Computed values

At the LAK level, WIr₃O₈ (space group No. 148) (remark: doubtful: it includes the strain energy of another functional's geometry) shows an E_f of -1.3 eV per atom. At the GGA-PBEsol level, MoN (molybdenum mononitride) (space group No. 194) ((0001) plane strained biaxially by -0.8%) shows a mean atomic volume of 10 Å³/atom. Experiment gives unstrained MoN (P63mc) a volume of 10.01 Å³/atom (diffraction).